Simulation summary

Within MACE-MPA-0 (machine-learned potential), monoclinic Nb2ZrSrO8 (C2, #5) is found to have a bulk modulus of 121 GPa.
Within r2SCAN, the tetragonal Al5NiPt2Ru2(110) surface (P4mm, #99) (4.4 Å slab) is found to have a work function of 4.86 eV.
Within PBE+D3(BJ), As(Zn)^{×} in rhombohedral ZnK4As2 (R-3m, #166) (28-atom cell, chemical potentials of the pure elements) (remark: doubtful: it includes the strain energy of another functional's geometry) is found to have a formation energy of 0.63 eV.
Within PBE+D3(BJ), a sheet of V2CO2 (I-4m2) (1 layer) is found to have a density of states within about 0.2 eV of the Fermi level of 0.763 states/eV per atom, a spin polarisation near the Fermi level of 47.89 % and a largest spin moment on one atom of 0.431 μB.
Within WC, V(Al)^{×} (next to 3 As and 1 Sb) in trigonal Al3As2Sb (P3m1, #156) (54-atom cell, chemical potentials of the pure elements) (remark: doubtful: it includes the strain energy of another functional's geometry) is found to have a formation energy of 2.97 eV.
Within r2SCAN, the (010) surface of Ba2Sn (Pnma) (11.1 Å film) is found to have an electron affinity of 2.07 eV.
orthorhombic NiPtGeSi (Pmn21, #31) was studied in PET-OMat-S (machine-learned potential), where its formation energy equals -0.44 eV/atom.
Within PBEsol, the orthorhombic HfPbS3(010) surface (Pnma, #62) (5.7 Å slab) is found to have an ionization energy of 5.82 eV.
Within HSE06, the rhombohedral ordered Si0.5Ge0.25Sn0.25(11-20) surface (R3m, #160) (H-terminated 8.3 Å slab) is found to have a theoretical smallest direct gap of 1.805 eV.
cubic ordered ZnSe0.75S0.25 (P-43m, #215) was studied in WC (remark: doubtful: it includes the strain energy of another functional's geometry), where its energy of mixing from ZnS and ZnSe in the F-43m structure equals 7.222 meV/atom.
Within PBE+D3(BJ), a freestanding sheet of monoclinic sodium tetrachlorobismuthate (C2/m, #12) (N = 2 layers) is found to have an ionization energy of 7.55 eV.
monoclinic NiCoBr4 (C2/m, #12) was studied in rev-vdW-DF2, where its largest spin moment on one atom equals 2.370 μB.
the monoclinic AlGaSe3(010) surface (Cc, #9) (6.8 Å slab) was studied in HSE06@PBE, where its electron affinity equals 3.91 eV.
A freestanding sheet of CdI2-type magnesium bromide (P-3m1, #164) (1-layer) was studied in PBE+D2, where its ionization energy equals 7.33 eV.
the tetragonal FeLaSi(100) surface (P4/nmm, #129) (12.1 Å slab) was studied in PW91 (remark: doubtful), where its density of states within about 0.2 eV of the Fermi level equals 1.169 states/eV per atom.
The (100) surface of CoFe (Cmmm) (9.9 Å film) was studied in LDA, where its net magnetic moment equals 2.24 μB/atom.
Ni(Co) (14-fold site) in tetragonal Co3Ru2Si5 (P4/mmm, #123) (sublattice concentration 1/12) was studied in PET-OMat-S (machine-learned potential), where its substitution energy equals 0.27 eV.
Within r2SCAN, the wurtzite indium arsenide(11-20) surface (12.9 Å slab) is found to have a theoretical smallest direct gap of 1.077 eV. Experiment gives InAs (wurtzite, P63mc) a band gap of 0.44 eV (nanostructure, 300 K, polarized photocurrent spectroscopy).
the hexagonal PbTaS2(11-20) surface (P63/mmc, #194) (8.4 Å slab) was studied in PBE (remark: doubtful), where its density of states within about 0.2 eV of the Fermi level equals 0.589 states/eV per atom.
The (100) surface of In3P2Sb (I-4m2) (8.6 Å film) was studied in PET-OMat-S (machine-learned potential), where its surface energy equals 0.44 J/m2.
tetragonal PtPdSc2Sb2 (P-4m2, #115) was studied in PBEsol, where its bulk modulus equals 118 GPa.
Within PBEsol, the CsCl-type MnV(110) surface (4.0 Å slab) (remark: doubtful) is found to have a work function of 4.66 eV.
Within PBE, a neutral Ga vacancy (site 1 of 3) in a sheet of GaSe (36-atom cell) is found to have a theoretical widest gap near the Fermi level of 1.478 eV and a theoretical gap between filled and empty levels of 0.000 eV.
Within PBE0, Si substituting for I (site 4 of 4) in triclinic KIO3 (P1) (25% Si) (remark: doubtful: the moment doesn't fit the electron count, so bands are partly filled on this k-mesh) is found to have a theoretical widest gap near the Fermi level of 4.066 eV, a theoretical gap between filled and empty levels of 0.000 eV, a net spin moment of the cell of 0.750 μB and a largest spin moment on one atom of 0.221 μB. When undoped KIO3 (P1) is measured, the optical gap is 4.02 eV (single crystal, 298 K, optical absorption edge).